Simulation summary

Compound  Symmetry  Case  Functional  Result  experimental value
Y2Pt2NiPdIn2  P3m1, #156  1:1 superlattice  HSE06  DOS within ~0.4 eV of E_F 0.462 states/eV per atom  -
β-cobalt  -  -  HSEsol  DOS within ~0.4 eV of E_F 0.408 states/eV per atom; spin polarization ratio near the Fermi energy -53.92 %; largest atomic spin magnetic moment 1.836 μB  Co (cubic close-packed (fcc), nanocrystalline, Fm-3m): ordered moment 1.8 μB (film, 21.6 nm, for Co, 300 K, SQUID magnetometry)
Y4CdPdAg2  P4/mmm  1 + 1 superlattice  optB88-vdW  DOS within ~0.4 eV of E_F 0.761 states/eV per atom  -
MoPt2  Immm, #71  -  OFR2  DOS within ~0.4 eV of E_F 0.599 states/eV per atom  -
La2PdPtGe4  Amm2, #38  1:1 superlattice  r2SCAN  DOS within ~0.4 eV of E_F 0.368 states/eV per atom  -
Hf2TaNbCr8  P-4m2  2 + 2 superlattice  r2SCAN  DOS within ~0.4 eV of E_F 0.637 states/eV per atom  -
Zr2Pd4ZnGa  P-3m1  1 + 1 superlattice  r2SCAN  DOS within ~0.4 eV of E_F 0.546 states/eV per atom  -
VPdPt4  C2/m, #12  -  r2SCAN  DOS within ~0.4 eV of E_F 1.030 states/eV per atom  -